First-principles data

crystal & space group & system & observed & theory & remark & result \\
\hline
AlSc5YN7 & R3m, #160 & - & - & HSE06 hybrid DFT & - & formation energy -1.9 eV per atom \\
CdGa2SiO6 & R3 & - & - & SCAN & doubtful: it includes the strain energy of another functional's geometry & formation energy -2.1 eV per atom \\
BaSbO3 & R-3, #148 & -1.5% (11-20) biaxial strain & unstrained BaSbO3 (breathing-distorted cubic perovskite, Fm-3m): smallest direct gap 2.54 eV (powder, 300 K, diffuse reflectance spectroscopy) & MS2 & - & calculated band gap 0.9 eV \\
Cu2Zn3 & R-3m & - & - & vdW-DF-C09 & - & density of states within about 0.2 eV of the Fermi level 0.201 states/eV per atom \\
In2Ba3As4 & C2/c, #15 & - & - & DFT (PBEsol) & doubtful & static dielectric constant 22 \\
Rh (rhodium) & P6_3/mmc, #194 & -2% (0001) biaxial strain & - & PET-OMat-S (machine-learned potential) & - & energy relative to the unstrained cell 18.54 meV/atom; mean in-plane stress, positive in tension -11.13 GPa \\
Zn5MgNi & P4/mmm, #123 & - & - & DFT (PBEsol) & - & lowest optical phonon at the zone centre (negative if imaginary) 75.80 cm⁻¹ \\
PbGa2HgCl4 & C2/m, #12 & - & - & HSE06 hybrid DFT & - & mean electron effective mass 0.42 electron masses \\
KCsS & R-3m, #166 & - & - & r2SCAN meta-GGA & - & density 2.843 g/cm³; mean distance to the nearest neighbour 3.242 Å; lattice constant a 5.465 Å; lattice constant c 27.64 Å; mean distance from the K site to its 4 nearest neighbours 3.276 Å \\
Ca3Ga2As4 & C2/c & - & - & DFT-LDA & - & calculated smallest direct gap 0.642 eV \\
TaRb3S2Se2 & Fmm2, #42 & - & - & DFT (PBEsol) & - & volume 34 Å³ per atom \\
ZnPtV4 & P4/mmm, #123 & - & - & PBEsol+DMFT & - & largest lasting moment of a d shell in the paramagnet 0.417 μB; largest instantaneous moment of a d shell 1.973 μB; mass enhancement of the quasiparticles 1.406 \\
In2AuAgZr8 & C2/m, #12 & +2% (001) biaxial strain & - & HSE06 hybrid DFT & - & calculated band gap 0.0 eV \\
Ag5Sr & F-43m, #216 & - & - & r²SCAN+SOC & - & density of states within about 0.4 eV of the Fermi level 0.427 states/eV per atom \\
SnHgAg2S4 & I-42m, #121 & - & SnHgAg2S4 (orthorhombic): density 5.774 g/cm³ (calculated from lattice parameters, X-ray) & r2SCAN meta-GGA & - & density 5.568 g/cm³; mean distance to the nearest neighbour 2.475 Å; lattice constant a 5.755 Å; lattice constant c 11.94 Å; mean distance from the Hg site to its 4 nearest neighbours 2.585 Å \\
AlIn4PSb4 & I-4m2, #119 & - & - & HISS & - & calculated smallest direct gap 0.899 eV \\